First-principles data

AgPdAl2 (space group Fm-3m) was studied in PET-OMAD-S (machine-learned potential), where its Hill-averaged shear modulus G_H equals 27.97 GPa, its Hill Young's modulus E_H equals 78.20 GPa, its c11 equals 137.4 GPa, its c12 equals 122.6 GPa, its c44 equals 62.15 GPa and its VRH Poisson's ratio equals 0.398. Within PET-MAD-S 1.6 (machine-learned potential), SnHfW₂Te₈ (space group C2/m) is found to have a Hill-averaged shear modulus G_H of 15.65 GPa and a Hill Young's modulus E_H of 40.22 GPa. SnSi₂Ge₃ (space group I4̄m2) was studied in DFT-PBE, where its Hill-averaged shear modulus G_H equals 45.65 GPa, its Hill Young's modulus E_H equals 110.0 GPa, its c11 equals 130.2 GPa, its c12 equals 16.91 GPa and its c13 equals 39.11 GPa. ilmenite-type MgGeO3 (space group R-3) (on the lattice of MgTiO3) was studied in rigid-ion Morse (force field), where its Hill-averaged shear modulus G_H equals 69.39 GPa, its Hill Young's modulus E_H equals 177.4 GPa, its c11 equals 299.2 GPa, its c12 equals 107.0 GPa, its c13 equals 45.17 GPa and its c33 equals 232.0 GPa. IrCoNiPdSi8 (space group R3m) was studied in PET-OMat-S (machine-learned potential), where its Hill-averaged shear modulus G_H equals 38.83 GPa, its Hill Young's modulus E_H equals 107.3 GPa, its c11 equals 206.0 GPa, its c12 equals 123.0 GPa, its c13 equals 125.3 GPa and its c33 equals 200.5 GPa. Within MACE-MPA-0 (machine-learned potential), Hf₂SrCaO₆ (space group P4/mmm) is found to have a Hill-averaged shear modulus G_H of 89.06 GPa, a Hill Young's modulus E_H of 226.9 GPa, a c11 of 339.9 GPa, a c12 of 81.91 GPa, a c13 of 80.09 GPa and a c33 of 341.8 GPa. AuLiTe4 (space group P2/c) was studied in MACE-MPA-0 (machine-learned potential), where its Hill-averaged shear modulus G_H equals 8.57 GPa, its Hill Young's modulus E_H equals 22.92 GPa, its VRH Poisson's ratio equals 0.338, its longitudinal sound velocity v_l (polycrystalline) equals 2.311 km s⁻¹, its polycrystalline transverse sound velocity equals 1.144 km s⁻¹ and its Debye temperature from elastic wave velocities equals 122.8 K. Within DFT-PBEsol, Be₃CdTe₄ (space group P4̄3m) is found to have a Hill-averaged shear modulus G_H of 28.12 GPa, a Hill Young's modulus E_H of 72.01 GPa, a c11 of 82.09 GPa, a c12 of 40.91 GPa and a c44 of 34.65 GPa. Within MACE-MPA-0 (machine-learned potential), ZnCdNi₂O₄ (space group Cm) (remark: not the ground state; doubtful: it relaxed to a cell whose proportions differ from the given one's by over 8%) is found to have a Hill-averaged shear modulus G_H of 26.73 GPa, a Hill Young's modulus E_H of 74.56 GPa, a VRH Poisson's ratio of 0.395, a longitudinal sound velocity v_l (polycrystalline) of 5.141 km s⁻¹, a polycrystalline transverse sound velocity of 2.144 km s⁻¹ and a Debye temperature from elastic wave velocities of 308.5 K. Within EAM (force field), PdPtFe₂ (space group P4/mmm) is found to have a Hill-averaged shear modulus G_H of 58.46 GPa, a Hill Young's modulus E_H of 159.1 GPa, a c11 of 293.2 GPa, a c12 of 117.5 GPa, a c13 of 169.8 GPa and a c33 of 212.5 GPa. In6BAs7 (space group R3m) was studied in PET-MAD-S 1.6+D3(BJ) (machine-learned potential), where its Hill-averaged shear modulus G_H equals 24.29 GPa, its Hill Young's modulus E_H equals 64.22 GPa, its c11 equals 87.79 GPa, its c12 equals 47.19 GPa, its c13 equals 36.22 GPa and its c33 equals 129.6 GPa. ordered HgS₀.₇₅Se₀.₂₅ (space group P3m1) was studied in SevenNet-l3i5 (machine-learned potential), where its Hill-averaged shear modulus G_H equals 12.84 GPa, its Hill Young's modulus E_H equals 35.30 GPa, its c11 equals 64.79 GPa, its c12 equals 41.14 GPa, its c13 equals 33.94 GPa and its c33 equals 73.52 GPa. ScH₂F (space group P4/mmm) (at the lattice parameters of InH₂F) was studied in DFT-PBE, where its Hill-averaged shear modulus G_H equals 21.59 GPa, its Hill Young's modulus E_H equals 56.07 GPa, its c11 equals 131.7 GPa, its c12 equals 6.91 GPa and its c13 equals 1.69 GPa. Within DFT (r2SCAN), wurtzite InP (space group P63mc) is found to have a Hill-averaged shear modulus G_H of 34.30 GPa, a Hill Young's modulus E_H of 88.13 GPa, a ΔE relative to the ZB phase of 5.45 meV/atom, a VRH Poisson's ratio of 0.285 and a Vickers hardness H_V from an empirical formula of 5.179 GPa. When InP (F-43m) is measured, the shear modulus is 34.3 GPa (isotropic average of measured elastic constants) and the microindentation hardness is 4.1 GPa. When InP (zincblende, F-43m) is measured, the Young's modulus is 92 GPa (single crystal, 300 K, any direction within (111) plane, derived from measured elastic constants, ultrasound velocity) and the Poisson's ratio is 0.369 (300 K, stress and strain within {111} plane; derived from measured elastic constants, ultrasonic wave velocity). AlFeBi₂O₆ (space group C2/m) was studied in PET-OMat-S (machine-learned potential), where its Hill-averaged shear modulus G_H equals 65.08 GPa, its Hill Young's modulus E_H equals 165.1 GPa, its VRH Poisson's ratio equals 0.268, its longitudinal sound velocity v_l (polycrystalline) equals 4.998 km s⁻¹, its polycrystalline transverse sound velocity equals 2.812 km s⁻¹ and its Debye temperature from elastic wave velocities equals 406.4 K. manganese telluride (MnTe) (space group Cmc2₁) was studied in DFT-PBEsol, where its Hill-averaged shear modulus G_H equals 8.88 GPa, its Hill Young's modulus E_H equals 24.86 GPa, its largest atomic spin magnetic moment equals 4.008 Bohr magnetons, its VRH Poisson's ratio equals 0.400, its longitudinal sound velocity v_l (polycrystalline) equals 3.188 km s⁻¹ and its polycrystalline transverse sound velocity equals 1.304 km s⁻¹. As measured, MnTe (F-43m) has a Young's modulus of 34 GPa (film, nanoindentation on the). As measured, MnTe (hexagonal NiAs type, P63/mmc) has an ordered moment of 4.8 μB (for Mn, neutron diffraction). As measured, MnTe (hexagonal, P63/mmc) has a longitudinal speed of sound of 3.42 km/s (82 K, in 40 kOe magnetic field) and a transverse speed of sound of 1.73 km/s (321 K, in 40 kOe magnetic field).